## Zr2SnPtSe8, 2D sheet
GGA-PBE results
ionization energy: 5.4 eV

## W2Ta in #139
GGA-PBEsol results
ρ_calc: 18.69 g/cm³
avg. NN distance rNN: 2.744 Å
lattice constant a: 3.184 Å
c-axis lattice parameter: 9.618 Å
average distance from the Ta site to its 8 nearest neighbors: 2.784 Å

## Cd4Hg2S5Te in #156
GGA-PBE results
lowest zone-center optical phonon frequency (negative if imaginary): 15.59 1/cm

## FeSi-type RuSi in #198, (110) biaxial strain, ε = +1.5%
GGA-PBE results
atomic volume: 14 Å³ per atom

## CsRbBr2 in P-3m1
GW (G0W0 from PBE) results
calculated min. direct gap: 6.843 eV

## SrS in #225, using the SrSe cell parameters
revPBE results
remark: without LO-TO splitting
highest Γ-point phonon frequency: 115 1/cm
expt.: unstrained SrS (Fm-3m): zone-centre TO phonon = 185 cm⁻¹

## TaNbSe5 in #63, at p = 3 GPa
r²SCAN results
d_max from Nb to its first coordination shell: 2.453 Å
relative volume change: -6.684 %

## ordered WS1.75Se0.25 in #156, (0001) biaxial strain, ε = +0.8%
PBE+D3(BJ) results
perpendicular strain ε⊥ along the (0001) normal: -0.257 %

## Ga6PN5 in #157
PET-OMAD-S (machine-learned potential) results
lowest zone-center optical phonon frequency (negative if imaginary): 122.2 1/cm

## CuPt-type In0.5Ga0.5As, (0001) biaxial strain, ε = +2%
PBE+D3(BJ) results
strain energy: 7.417 meV/atom
average in-plane stress (tensile positive): 2.332 GPa

## NaZnP in P4/nmm
GGA-PBEsol results
remark: without LO-TO splitting
highest Γ-point phonon frequency: 296 1/cm

## TaNbCN in #156
GGA-PBE results
N(E) within ~0.2 eV of EF: 0.625 states/eV per atom

## Cd3Hg2S3Se2 in #160, (0001) biaxial strain, ε = -1.5%
Stillinger-Weber (force field) results
lowest zone-center optical phonon frequency (negative if imaginary): 35.28 1/cm

## NbPtS4, 2D sheet, biaxially strained in plane by +1.2%
GGA-PBE results
workfunction: 5.4 eV

## h-ScN in #194
revPBE results
lowest zone-center optical phonon frequency (negative if imaginary): 206.8 1/cm

## Sr2HfNbO6 in P4/mmm
DFT-LDA results
N(E) within ~0.2 eV of EF: 0.241 states/eV per atom

## InBSF4 in #216
GGA-PBE results
atomic volume: 13 Å³ per atom

## CrTiNbN3 in #156, -3% (0001) biaxial strain, out-of-plane dimension fixed
PET-OMat-S (machine-learned potential) results
strain energy: 35.77 meV/atom
average in-plane stress (tensile positive): -21.47 GPa

## ordered In0.5Ga0.5N in #156
PET-OMAD-S (machine-learned potential) results
lowest zone-center optical phonon frequency (negative if imaginary): 64.74 1/cm

## matlockite-type BaFCl
r²SCAN results
remark: without LO-TO splitting
highest Γ-point phonon frequency: 286 1/cm

## Zn2SSe in R3m
GGA-PBEsol results
atomic volume: 21 Å³ per atom

## WMoGeSi3 in #99, (001) biaxial strain, ε = +2.4%
GGA-PBE results
N(E) within ~0.4 eV of EF: 0.149 states/eV per atom
strain energy: 21.41 meV/atom
average in-plane stress (tensile positive): 9.874 GPa

## InSe in #58
PBEsol+D3(BJ) results
calculated band gap Eg: 0.3 eV
expt.: InSe (phase not stated): band gap = 1.2 eV

## CrNbSe4 in P-6m2
DFT-LDA results
remark: doubtful: it includes the strain energy of another functional's geometry
E_f: -0.7 eV per atom

## Ca3FeCoO6 in #167
PBE+U results
atomic volume: 12 Å³ per atom

## TaReSe4 in P2/m
rev-vdW-DF2 results
ρ_calc: 9.044 g/cm³
avg. NN distance rNN: 2.560 Å
lattice constant a: 5.773 Å
lattice parameter b: 3.336 Å
c-axis lattice parameter: 6.511 Å
angle β between the conventional lattice vectors a and c: 90.14 deg

## RhCo in #164
r²SCAN results
total magnetic moment per atom: 1.1 μB/atom

## CuZnO2 in #115, (001) biaxial strain, ε = +2%
DFT-LDA results
N(E) within ~0.2 eV of EF: 0.593 states/eV per atom
strain energy: 1.771 meV/atom
average in-plane stress (tensile positive): 1.353 GPa

## SrYGaO4 in #107
r²SCAN results
remark: doubtful: it includes the strain energy of another functional's geometry
E_f: -3.0 eV per atom

## GaB7N8 in Imm2, at 0.5 GPa
rev-vdW-DF2 results
atomic volume: 10 Å³ per atom

## simple cubic Sb
GGA-PBEsol results
atomic volume: 29 Å³ per atom
expt.: volume = 31.55 Å³/atom (diffraction)

## Ga3Al3P4As2 in #25, -1% strain applied along the [010] axis
GGA-PBE results
lattice constant a: 3.952 Å
lattice parameter b: 3.912 Å
c-axis lattice parameter: 16.79 Å
ρ_calc: 3.607 g/cm³
avg. NN distance rNN: 2.401 Å
smallest first-neighbour distance of gallium: 2.393 Å